Calculated properties

1. C14H9I (Pnma), at 3 GPa: r²SCAN+D4+SOC (remark: doubtful) hole effective mass (harmonic mean over directions) 2.185 m_0
2. MoP2 (molybdenum diphosphide) (Cmc21): SG4 volume 14.2 Å^3/atom
3. Li2MgI4 (P-1): PET-MAD-S 1.6 (machine-learned potential) volume 30.5 Å^3/atom
4. Mo3Se4Te2 (P3m1), at 1 GPa: GW (G0W0 from r²SCAN) calculated band gap 1.11 eV
5. Nb2AgTe4 (P3m1): MACE-MPA-0 (machine-learned potential) (remark: doubtful: it includes the strain energy of another functional's geometry) enthalpy of formation -0.35 eV per atom
6. ZrTiSe2S2 (P2/m): r²SCAN+D3(BJ) volume 22.4 Å^3/atom
7. ZnHfF6 (P-31c): PBEsol elastic stiffness constant C33 84.18 GPa, elastic stiffness constant C44 38.35 GPa, Poisson's ratio from the Hill-averaged bulk and shear moduli 0.101, polycrystalline longitudinal elastic wave velocity vl 3.359 km/s, S-wave velocity of the polycrystalline material 2.238 km/s, θD from elastic constants 302.7 K
8. MnAu6Ag2 (C2/m), -1.2% biaxial strain in the (100) plane: HSE06 density of states within about 0.2 eV of the Fermi energy 0.231 states/eV per atom, electron spin polarization in an energy window around EF 5.97 %, maximum local spin moment 4.557 μB
9. TlCu3Se2 (C2/m): N12 (remark: doubtful: it includes the strain energy of another functional's geometry) enthalpy of formation -0.20 eV per atom
10. ZrFeRhTl (F-43m): PBEsol (remark: without LO-TO splitting) highest phonon wavenumber at q = 0 (without LO–TO splitting) 201 1/cm
11. δ3-molybdenum mononitride: r2SCAN density of states within about 0.4 eV of the Fermi energy 0.365 states/eV per atom
12. MnS2 (manganese disulfide) (Fd-3m), on the lattice of TiS2: HSE06 calculated band gap 0.18 eV; vs experimental value: unstrained MnS2 (Pa-3): band gap = 2.0 eV (approximate value quoted from Zhou et al.)
13. TaW2Mo8 (C2/m): SevenNet-l3i5 (machine-learned potential) G_Hill 54.22 GPa, Hill-averaged Young's modulus 152.5 GPa, Poisson's ratio from the Hill-averaged bulk and shear moduli 0.406, polycrystalline longitudinal elastic wave velocity vl 5.284 km/s, S-wave velocity of the polycrystalline material 2.098 km/s, θD from elastic constants 280.1 K
14. B5N4As (Imm2): PET-MAD-S 1.6 (machine-learned potential) lowest zone-center optical phonon frequency (negative if imaginary) 241.5 1/cm
15. Sr2CaSe3 (Cmcm), +2.25% shear strain between [001] and [010]: PBEsol hole effective mass (harmonic mean over directions) 0.334 m_0, total energy per atom referenced to zero strain 1.096 meV/atom, σ_shear 0.546 GPa
16. rock-salt indium antimonide (Fm-3m), at 1 GPa: MACE-MPA-0 (machine-learned potential) G_Hill 19.61 GPa, Hill-averaged Young's modulus 52.24 GPa, elastic stiffness constant C11 116.8 GPa, elastic stiffness constant C12 19.22 GPa, elastic stiffness constant C44 9.50 GPa, Poisson's ratio from the Hill-averaged bulk and shear moduli 0.332; vs experimental value: InSb (F-43m) at ambient pressure: shear modulus = 22.1 GPa (isotropic average of measured elastic constants), Poisson's ratio = 0.298 (isotropic average of measured elastic constants); InSb (zincblende, F-43m) at ambient pressure: Young's modulus = 61.9 GPa (isotropic polycrystal average)
17. Mn3Co3Pt2Ni2 (P4mm): PET-OMat-S (machine-learned potential) volume 12.8 Å^3/atom
18. Zr4CuAl (P4/mmm): PET-OMat-S (machine-learned potential) G_Hill 36.35 GPa, Hill-averaged Young's modulus 96.76 GPa, elastic stiffness constant C11 133.1 GPa, elastic stiffness constant C12 58.60 GPa, elastic stiffness constant C13 89.61 GPa, elastic stiffness constant C33 122.8 GPa
19. PrTeCl (P4/nmm): PBEsol enthalpy of formation -1.84 eV per atom
20. MoNiCuAl (P4mm), +1% biaxial strain in the (100) plane: PBEsol density of states within about 0.2 eV of the Fermi energy 0.511 states/eV per atom, average Fermi velocity 4.744 10⁵ m/s, total energy per atom referenced to zero strain 2.096 meV/atom, mean in-plane stress σ∥ (positive = tensile) 2.775 GPa
21. YbPd2Pt (P4/mmm): LDA+SOC enthalpy of formation -0.74 eV per atom
22. Ti2Rh2In (P4/mbm): MACE-MPA-0 (machine-learned potential) G_Hill 57.26 GPa, Hill-averaged Young's modulus 152.0 GPa, elastic stiffness constant C11 219.1 GPa, elastic stiffness constant C12 124.2 GPa, elastic stiffness constant C13 95.61 GPa, elastic stiffness constant C33 252.7 GPa
23. ordered K0.25Cs0.75I (Cmmm): PBEsol mass per unit volume 3.718 g cm⁻³, nearest-neighbor distance averaged over all atoms 3.690 Å, lattice parameter a 10.62 Å, cell parameter along the b axis 15.00 Å, c lattice constant 5.302 Å, average Cs-site bond length (6 nearest neighbors) 3.793 Å
24. Fe3Al (triiron aluminide) (I4/mmm), -1% biaxial strain in the (001) plane: PBEsol+DMFT largest paramagnetic-state d-shell local moment at long times 2.192 μB, maximum instantaneous local moment of a d shell 2.525 μB
25. PbSi9C2 (P3m1): r2SCAN density of states within about 0.4 eV of the Fermi energy 0.142 states/eV per atom
26. MgZrZn (P4/nmm), +4.5% shear strain between [100] and [001]: r2SCAN density of states within about 0.2 eV of the Fermi energy 0.520 states/eV per atom, total energy per atom referenced to zero strain 7.710 meV/atom, σ_shear 2.818 GPa
27. ordered PbSe0.75Te0.25 (Cmmm): PBEsol (remark: doubtful: the gap is so narrow that the bands may be crossed or inverted) calculated band gap 0.06 eV
28. Ba2SnTiO6 (Fm-3m): HSEsol calculated band gap 4.41 eV
29. VWMoSe6 (P3m1): PBEsol+SOC net spin moment 0.09 Bohr magnetons per atom
30. KLiSe (P4/nmm): PBEsol+SOC calculated smallest valence-to-conduction band gap at the same k-point 2.407 eV
31. YAuO2 (P63/mmc): PBE0 calculated smallest valence-to-conduction band gap at the same k-point 4.437 eV
32. rock-salt scandium bismuthide: HSE06 calculated band gap 0.00 eV